At the PET-OMat-S (machine-learned potential) level, NbCu2Al (P63/mmc) (remark: without LO-TO splitting) shows a highest phonon wavenumber at q = 0 (without LO–TO splitting) of 335 cm-1.
According to non-SCC DFTB (tight binding), coesite (SiO$_{2}$) has an average volume per atom of 11.0 Å³/atom. Experimentally, it has a volume of 11.39 Å³/atom (diffraction).
According to LDA, Cd$_2$Zn$_4$NiRe (P4/mmm, No. 123) has a DOS near E$_{F}$ (about ±0.2 eV) of 0.418 states/eV per atom.
At the r²SCAN+rVV10 level, Ni$_{3}$Zn$_{3}$Ga$_{2}$ (Pmmm, orthorhombic) shows an average volume per atom of 12.2 Å³/atom.